First-principles data

Q: What does PBE give for cubic Li3Bi (Fm-3m)?
A: The average volume per atom is 19 Å^3/atom.

Q: What does rev-vdW-DF2 give for tetragonal strontium dibromide (P4₂/mnm, No. 136)?
A: The average volume per atom is 39 Å^3/atom.
Experiment gives SrBr2 (P4/n) a volume of 32.22 Å³/atom (diffraction).

Task: estimate the PBE result for monoclinic PdNi₃Ag₂Sn₂ (Pm, No. 6).
Answer: average volume per atom 16 Å^3/atom

Q: What does LDA give for GeSb2S2Te2 (R3m)?
A: The average volume per atom is 25 Å^3/atom.

Q: What does r2SCAN+D3(BJ) give for orthorhombic ordered W₀.₂₅Mo₀.₇₅S₁.₅Te₀.₅ (Imm2, No. 44) (-3% biaxial strain in the (010) plane)?
A: The average volume per atom is 19 Å^3/atom.

Q: What does MACE-MPA-0 (machine-learned potential) give for SrRuO3 (I4/mcm)?
A: The average volume per atom is 13 Å^3/atom.
Experiment gives SrRuO3 (Pnma) a volume of 12.08 Å³/atom (diffraction).

Task: estimate the PBEsol result for orthorhombic strontium zirconium trioxide (Cmcm, No. 63) (-0.75% biaxial strain in the (001) plane).
Answer: average volume per atom 14 Å^3/atom
In the lab, unstrained SrZrO3 (Pnma) shows a volume of 13.79 Å³/atom (diffraction).

Q: What does PET-OMAD-S (machine-learned potential) give for tetragonal Au₂MgSnTe₄ (I4̄2m, No. 121) (at 1 GPa)?
A: The average volume per atom is 32 Å^3/atom.

Task: estimate the PET-OMat-S (machine-learned potential) result for orthorhombic ZrHf₂TaSi₈ (C222, No. 21).
Answer: average volume per atom 16 Å^3/atom

Q: What does PBE give for monoclinic ZrPdCo₂Si₄ (Pm, No. 6) (at 8 GPa)?
A: The average volume per atom is 13 Å^3/atom.

Task: estimate the SevenNet-0 (machine-learned potential) result for tetragonal CdGaAlSe₄ (I4̄, No. 82).
Answer: average volume per atom 27 Å^3/atom

Task: estimate the PBEsol result for antifluorite dimagnesium plumbide (at 2 GPa).
Answer: average volume per atom 25 Å^3/atom
Measurements on Mg2Pb (Fm-3m) at ambient pressure find a volume of 26.38 Å³/atom (293 K, diffraction).

Task: estimate the r2SCAN+rVV10 result for ReSTe (R3m).
Answer: average volume per atom 21 Å^3/atom
In the lab, ReSTe (F-43m) shows a volume of 21.11 Å³/atom (296 K, diffraction).

Q: What does LAK give for rhombohedral strontium tin oxide (R3̄, No. 148)?
A: The average volume per atom is 15 Å^3/atom.
Experiment gives SrSnO3 (Pnma) a volume of 13.13 Å³/atom (diffraction).

Q: What does rigid-ion Morse (force field) give for Cr2O3 (R-3c) (-1% biaxial strain in the (10-10) plane)?
A: The average volume per atom is 10 Å^3/atom.
When unstrained Cr2O3 (R-3c) is measured, the volume is 9.65 Å³/atom (diffraction).

Task: estimate the PBE result for cubic barium lead oxide (Pm3̄m, No. 221).
Answer: average volume per atom 17 Å^3/atom
In the lab, BaPbO3 (C2/m) shows a volume of 15.47 Å³/atom (diffraction).

Q: What does PBEsol give for cubic elemental rubidium (Im3̄m, No. 229) (+1% uniaxial strain along [001])?
A: The average volume per atom is 85 Å^3/atom.
In the lab, unstrained Rb (Im-3m) shows a volume of 88.56 Å³/atom (90 K, diffraction).

Task: estimate the r2SCAN+rVV10 result for Pb2HfSnO6 (P4/mmm).
Answer: average volume per atom 14 Å^3/atom

Q: What does PBEsol give for tetragonal Cd₃SSe₂ (I4̄m2, No. 119)?
A: The average volume per atom is 27 Å^3/atom.

Task: estimate the MACE-MPA-0 (machine-learned potential) result for δ-H₃AlO₃ (+1% biaxial strain in the (001) plane).
Answer: average volume per atom 7 Å^3/atom
In the lab, unstrained H3AlO3 (P21/c) shows a volume of 7.54 Å³/atom (diffraction).

Q: What does PBE give for 2H-aluminium nitride (-4.5% biaxial strain in the (11-20) plane)?
A: The average volume per atom is 10 Å^3/atom.
In the lab, unstrained AlN (P63mc) shows a volume of 10.43 Å³/atom (diffraction).

Task: estimate the rVV10 result for ScGe2SbTe5 (P3m1).
Answer: average volume per atom 31 Å^3/atom

Q: What does PET-OMat-S (machine-learned potential) give for monoclinic NiFe (C2/m, No. 12) (-1.5% uniaxial strain along [010])?
A: The average volume per atom is 11 Å^3/atom.
When unstrained NiFe (P4/mmm) is measured, the volume is 11.49 Å³/atom (diffraction).

Task: estimate the PBE result for rhombohedral Al₂PBi (R3m, No. 160) (+0.75% biaxial strain in the (11-20) plane).
Answer: average volume per atom 27 Å^3/atom

Task: estimate the PBE result for Si7C4Ge3 (R3m) (-1.5% biaxial strain in the (0001) plane).
Answer: average volume per atom 14 Å^3/atom

Q: What does PBE+D3(BJ) give for rhombohedral ordered Bi₂S₁.₅Te₁.₅ (R3m, No. 160)?
A: The average volume per atom is 29 Å^3/atom.

Task: estimate the r2SCAN result for Ta3NbC4 (C2/m) (+0.5% uniaxial strain along [001]).
Answer: average volume per atom 11 Å^3/atom

Task: estimate the SevenNet-l3i5 (machine-learned potential) result for tetragonal Ga₂Ru (P4/mmm, No. 123).
Answer: average volume per atom 17 Å^3/atom

Task: estimate the SevenNet-l3i5 (machine-learned potential) result for tetragonal InLiO (P4/mmm, No. 123).
Answer: average volume per atom 13 Å^3/atom

Q: What does PBE give for monoclinic TiNb₂Mo₅ (Cm, No. 8) (-0.8% biaxial strain in the (001) plane)?
A: The average volume per atom is 16 Å^3/atom.

Task: estimate the PBE result for α-quartz SiO2 (P3221).
Answer: average volume per atom 13 Å^3/atom
Experimentally, it has a volume of 12.62 Å³/atom (diffraction).

Q: What does r2SCAN+rVV10 give for orthorhombic Pb₂Hf₂N₃F₃ (Pmmm, No. 47) (at 12 GPa)?
A: The average volume per atom is 14 Å^3/atom.